Simulation summary

r2SCAN+rVV10 gives CaZnP (space group No. 12) (uniaxial strain ε = +2% along [010]) a volume of 21 Å³ per atom.
DFT (PBEsol) gives CsKCaBrI3 (space group No. 44) a volume of 44 Å³ per atom.
PET-MAD-S 1.6 (machine-learned potential) gives Y2LuGaN (space group No. 123) a volume of 21 Å³ per atom.
SevenNet-l3i5 (machine-learned potential) predicts that SnPb3SeTe3 (space group No. 160) has a volume of 33 Å³ per atom.
r2SCAN meta-GGA gives W4TiC5 (space group Amm2) a volume of 10 Å³ per atom.
vdW-DF-cx predicts that MgPd2Ga (space group No. 123) has a volume of 15 Å³ per atom.
rigid-ion Morse (force field) predicts that Ca3ZnO4 (space group No. 65) (uniaxial strain ε = -2.4% along [001]) has a volume of 12 Å³ per atom.
DFT (PBEsol) predicts that L10 NiPd (space group P4/mmm) (remark: doubtful) has a volume of 13 Å³ per atom.
r2SCAN meta-GGA predicts that CuBiTe (space group No. 31) has a volume of 25 Å³ per atom.
AM05 predicts that Sr2CuO4 (space group No. 139) has a volume of 13 Å³ per atom.
HSE06 hybrid DFT predicts that MgGaAsO (space group No. 29) has a volume of 17 Å³ per atom.
Experiment gives BeF2 (P6222) a volume of 12.43 Å³/atom (diffraction). HSE06 hybrid DFT gives beryllium difluoride (space group No. 122) a volume of 13 Å³ per atom.
PET-OMat-S (machine-learned potential) gives Cu5Ga (space group No. 65) ((001)-plane biaxial strain: -1%) a volume of 12 Å³ per atom.
PET-OMAD-S (machine-learned potential) gives MoWGe2Si2 (space group Cmmm) a volume of 14 Å³ per atom.
Experimentally, unstrained HgTe (F-43m) has a volume of 34.01 Å³/atom (diffraction). r2SCAN meta-GGA predicts that cubic mercuric telluride (space group No. 216) ((001)-plane biaxial strain: -2.4%) has a volume of 35 Å³ per atom.
r2SCAN meta-GGA predicts that Ca2Au2CoNiP4 (space group No. 21) has a volume of 16 Å³ per atom.
PET-OMat-S (machine-learned potential) predicts that W2Ir3Zn (space group P4/mmm) has a volume of 15 Å³ per atom.
DFT (PBEsol) predicts that Ca2CuBi (space group Immm) has a volume of 26 Å³ per atom.
PET-OMat-S (machine-learned potential) gives Sc2HfN2 (space group No. 71) a volume of 14 Å³ per atom.
DFT (PBEsol) predicts that BaAsH (space group P21/m) has a volume of 25 Å³ per atom.
DFT (PBEsol) predicts that L12 Mn3Ge (space group No. 221) has a volume of 12 Å³ per atom.
r2SCAN meta-GGA gives In5GaAs3PSb2 (space group No. 1) a volume of 29 Å³ per atom.
vdW-DF-cx gives Ag2CdI4 (space group I-42m) a volume of 35 Å³ per atom.
GFN1-xTB (tight binding) predicts that wurtzite beryllium telluride has a volume of 21 Å³ per atom.